When ordered ThGe0.5Si0.5 (space group Cm) is calculated with r2SCAN, the formation energy from the elements is -0.74 eV/atom.

We ran r²SCAN+rVV10 on formic acid (CH2O2) and found that its formation energy from the elements is -0.94 eV/atom.

When B2P3 (space group Cmc2_1) is calculated with r²SCAN+rVV10, the formation energy from the elements is -0.37 eV/atom.

We ran r²SCAN+U on TiFe7O12 (space group Cm) and found that its formation energy from the elements is -1.88 eV/atom.

We ran r²SCAN+rVV10 on Bi2Tc2Ba (space group I4/mmm) and found that its formation energy from the elements is 0.01 eV/atom.

We ran r²SCAN+rVV10 on spinel cadmium aluminum selenide and found that its formation energy from the elements is -0.92 eV/atom.

When CsH4F5 (space group Fdd2) is calculated with r2SCAN, the formation energy from the elements is -1.98 eV/atom.

We ran r²SCAN+U on Li2AlMoO4 (space group P2/c) and found that its formation energy from the elements is -2.54 eV/atom.

When Fe4Ac3LaO12 (space group R32) is calculated with r²SCAN+U, the formation energy from the elements is -2.85 eV/atom.

When Ni3Fe3MgP4 (space group P-6m2) is calculated with r2SCAN, the formation energy from the elements is -0.49 eV/atom.

We ran PBE on LiBaNdTe3 (space group Cmcm) and found that its formation energy from the elements is -1.50 eV/atom.

We ran r2SCAN on Sm30O46 (space group C2/m) and found that its formation energy from the elements is -3.65 eV/atom.

When PtGeTe (space group Pmn2_1) is calculated with r²SCAN+rVV10, the formation energy from the elements is -0.46 eV/atom.

When Bi2TlO4Br (space group Amm2) is calculated with r²SCANh, the formation energy from the elements is -1.01 eV/atom.

We ran r2SCAN on Zr2Hf7Se (space group P-6m2) and found that its formation energy from the elements is -0.25 eV/atom.

We ran PBE on AlB2-type scandium diboride (space group P6/mmm) and found that its formation energy from the elements is -0.84 eV/atom. Experimentally, it has a formation enthalpy of -307 kJ/mol (298 K, solute-solvent drop calorimetry).

We ran r2SCAN on Li2CaH4 (space group Cmmm) and found that its formation energy from the elements is -0.47 eV/atom.

We ran r2SCAN on ordered SrTe0.2S0.8 (space group R-3m) and found that its formation energy from the elements is -2.35 eV/atom.

When AlHfPt2 (space group P6_3/mmc) is calculated with PBE, the formation energy from the elements is -1.13 eV/atom.

We ran r²SCAN+rVV10 on KCo3Te3 (space group C2/m) and found that its formation energy from the elements is -0.24 eV/atom.

When Co7Ge (space group Im-3m) is calculated with r2SCAN, the formation energy from the elements is -0.01 eV/atom.

We ran r²SCAN+U on FeMn2F7 (space group C2/m) and found that its formation energy from the elements is -2.78 eV/atom.

When RuB2P6 (space group P1) is calculated with r2SCAN, the formation energy from the elements is -0.36 eV/atom.

We ran r²SCAN+rVV10 on PbS2O7 (space group P-1) and found that its formation energy from the elements is -1.48 eV/atom.

When zinc tetracyanoplatinate (space group P4/nmm) is calculated with r2SCAN, the formation energy from the elements is 0.11 eV/atom.

We ran r²SCAN+rVV10 on RbBi2IF6 (space group Imm2) and found that its formation energy from the elements is -2.42 eV/atom.

When MnCoF8 (space group C2/m) is calculated with r²SCAN+U, the formation energy from the elements is -2.00 eV/atom.

We ran r2SCAN on Cr5Ge3 (space group I4/mcm) and found that its formation energy from the elements is -0.01 eV/atom.

When Sn2GaBa (space group I4/mmm) is calculated with r2SCAN, the formation energy from the elements is -0.41 eV/atom.

We ran r2SCAN on PdAg2Cl6 (space group P312) and found that its formation energy from the elements is -0.59 eV/atom.

When Ni2Zr3S2 (space group I4/mmm) is calculated with r2SCAN, the formation energy from the elements is -0.99 eV/atom.

We ran r2SCAN on TlKF4 (space group I4_1/a) and found that its formation energy from the elements is -2.36 eV/atom.